Computed values

strontium cadmium indium germanide SrCd2InGe (space group No. 107)
functional: DFT (PBEsol)
formation enthalpy: -0.35 eV atom⁻¹

α-cristobalite GeO2 (space group P41212)
functional: GW (G0W0@HSE06)
calculated bandgap: 6.97 eV
measured: GeO2 (rutile, P42/mnm): band gap 4.68 eV (10 K, optical absorption)

intermetallic Fe2IrAl3 (space group No. 123)
functional: PET-OMat-S (machine-learned potential)
bulk modulus K: 185 GPa

intermetallic Hf2TaCo9 (space group No. 166)
functional: DFT-LDA
DOS within ~0.4 eV of E_F: 1.417 states/eV per atom

Se2I (space group No. 12)
functional: rev-vdW-DF2
modulus of rigidity (Hill average): 8.07 GPa
VRH-averaged elastic modulus E: 21.43 GPa
Poisson's ratio (Hill): 0.328

R-phase NiTi (space group No. 147), sheared by +3.38% between the [0001] and [1-100] axes
functional: HSE06 hybrid DFT
DOS within ~0.4 eV of E_F: 0.719 states/eV per atom

Sn5STe4 (space group No. 44), at 2 GPa
functional: PET-MAD-S 1.6 (machine-learned potential)
atomic volume: 30.0 Å³/atom

ZrTiPt2Pd4 (space group P4/mmm)
functional: r2SCAN meta-GGA
theoretical density: 12.78 g/cm³
avg. NN distance r_NN: 2.762 Å
lattice parameter a: 5.570 Å
c lattice constant: 4.001 Å
average distance from the Ti site to its 12 nearest neighbors: 2.784 Å